Simulation summary

PET-OMat-S (machine-learned potential) gives Pb₄Sn₃Se₂Te₅ in R3m, rhombohedral a V/N of 33 Å³ per atom.

DFT-PBEsol gives BeZnGe₂N₄ in Ama2, orthorhombic (remark: doubtful: it relaxed to a cell whose proportions differ from the given one's by over 8%) a V/N of 10 Å³ per atom.

WC gives ZrNi₂Sb₂ in I4/mmm, tetragonal a V/N of 18 Å³ per atom.

DFT-HSE06 predicts that Ni₄Cu₅Sn₃ in P3m1, trigonal has a V/N of 13 Å³ per atom.

r2SCAN+rVV10 predicts that Ga2AlN2As in P63mc has a V/N of 15 Å³ per atom.

PET-OMat-S (machine-learned potential) predicts that Mn₄CoAl₅ in P4/mmm, tetragonal has a V/N of 13 Å³ per atom.

MS1 predicts that MoP in P-6m2 (-2% biaxial strain in the (11-20) plane) has a V/N of 14 Å³ per atom. Experimentally, unstrained MoP (P-6m2) has a volume of 14.35 Å³/atom (diffraction).

DFT-r2SCAN gives NiAs-type AlAs in P63/mmc (+2% biaxial strain in the (0001) plane) a V/N of 19 Å³ per atom. In the lab, unstrained AlAs (F-43m) shows a volume of 22.67 Å³/atom (diffraction).

DFT-r2SCAN gives ordered Pd₅Se₀.₅S₃.₅ in P1, triclinic (uniaxial [010] strain of -2%) a V/N of 17 Å³ per atom.

DFT-PBEsol gives TaTiV₅Pd in Immm, orthorhombic a V/N of 14 Å³ per atom.

DFT-PBEsol gives NaAlSe₂ in I4̄2d, tetragonal (uniaxial [110] strain of +0.8%) a V/N of 26 Å³ per atom. Experiment gives unstrained NaAlSe2 (C2/c) a volume of 24.88 Å³/atom (diffraction).

DFT-PBEsol predicts that Ag₂Bi₂ZrO₄Se₂ in I4/mmm, tetragonal (ε_biax = +0.75% in the (001) plane) has a V/N of 16 Å³ per atom.

DFT-HSE06 gives chalcopyrite silver indium ditelluride a V/N of 34 Å³ per atom. In experiments on AgInTe2 (I-42d), the volume is 33.02 Å³/atom (diffraction).

DFT-r2SCAN predicts that AlHfTaO₆ in P4₂nm, tetragonal has a V/N of 11 Å³ per atom.

PET-OMAD-S (machine-learned potential) predicts that Mg₆Rh₂Pt in P3̄m1, trigonal (ε_biax = +2% in the (0001) plane) has a V/N of 17 Å³ per atom.

DFT-HSE06 gives ordered In₀.₂Al₀.₈P₀.₈Sb₀.₂ in R3m, rhombohedral (ε_biax = +1% in the (0001) plane) a V/N of 23 Å³ per atom.